{"formula": "tetragonal Sr₄SnTe₅", "sg": "I4/mmm, tetragonal", "case": "uniaxial [001] strain of -1.5%", "xc": "GGA-PBEsol", "average volume per atom [A^3/atom]": 34.7}
{"formula": "trigonal Ti₃PtZn₂", "sg": "P3̄m1, trigonal", "xc": "HSE", "average volume per atom [A^3/atom]": 15.4}
{"formula": "triclinic ordered In₀.₇₅Ga₀.₂₅SeI", "sg": "P1, triclinic", "xc": "PET-OMat-S+D3(BJ) (machine-learned potential)", "average volume per atom [A^3/atom]": 33.1}
{"formula": "monoclinic ordered Cs₀.₅K₀.₅BiO₂", "sg": "C2, monoclinic", "xc": "r²SCAN", "average volume per atom [A^3/atom]": 22.4}
{"formula": "cubic Pt₃Cd", "sg": "Pm3̄m, cubic", "case": "(001) plane strained biaxially by +0.8%", "xc": "DFT-LDA", "average volume per atom [A^3/atom]": 15.4}
{"formula": "tetragonal La₃FeSb", "sg": "P4mm, tetragonal", "xc": "r²SCAN", "average volume per atom [A^3/atom]": 28.8}
{"formula": "B2 TiRu", "sg": "Pm3̄m, cubic", "experiment": "volume 14.47 Å³/atom (diffraction)", "xc": "TPSS", "average volume per atom [A^3/atom]": 14.4}
{"formula": "Mg2Zn2S3Te", "sg": "Cmmm", "xc": "AM05", "average volume per atom [A^3/atom]": 19.0}
{"formula": "tetragonal digallium pentatelluride (Ga₂Te₅)", "sg": "I4/m, tetragonal", "case": "uniaxial [001] strain of +1.2%", "xc": "r²SCAN", "average volume per atom [A^3/atom]": 33.0}
{"formula": "tetragonal ordered Ta₀.₅Nb₀.₅Co₃", "sg": "P4/mmm, tetragonal", "xc": "DFT-LDA", "average volume per atom [A^3/atom]": 11.3}
{"formula": "monoclinic YAgGe₂S₄", "sg": "P2/m, monoclinic", "xc": "HSE", "average volume per atom [A^3/atom]": 20.7}
{"formula": "orthorhombic ordered Sn₀.₅Ge₂.₅C", "sg": "Cmm2, orthorhombic", "xc": "PET-OMat-S (machine-learned potential)", "average volume per atom [A^3/atom]": 18.6}
{"formula": "hexagonal Co₆ZnGaSi₄", "sg": "P6/mmm, hexagonal", "xc": "GGA-PBEsol", "average volume per atom [A^3/atom]": 12.6}
{"formula": "trigonal Y₂LuAuZn₂", "sg": "P3̄m1, trigonal", "xc": "LDA+U", "average volume per atom [A^3/atom]": 20.8}
{"formula": "tetragonal Ag₃ZnIn₂", "sg": "P4/mmm, tetragonal", "xc": "r²SCAN", "average volume per atom [A^3/atom]": 18.8}
{"formula": "CrB-type YGe", "sg": "Cmcm", "case": "-1.2% uniaxial strain along [100]", "xc": "r2SCAN+SOC", "average volume per atom [A^3/atom]": 22.6}